First-principles data

ScNi (Pnma, #62) | r2SCAN | V/N: 16.3 Å^3/atom; vs experiment: ScNi (Pm-3m): volume = 15.94 Å³/atom (diffraction)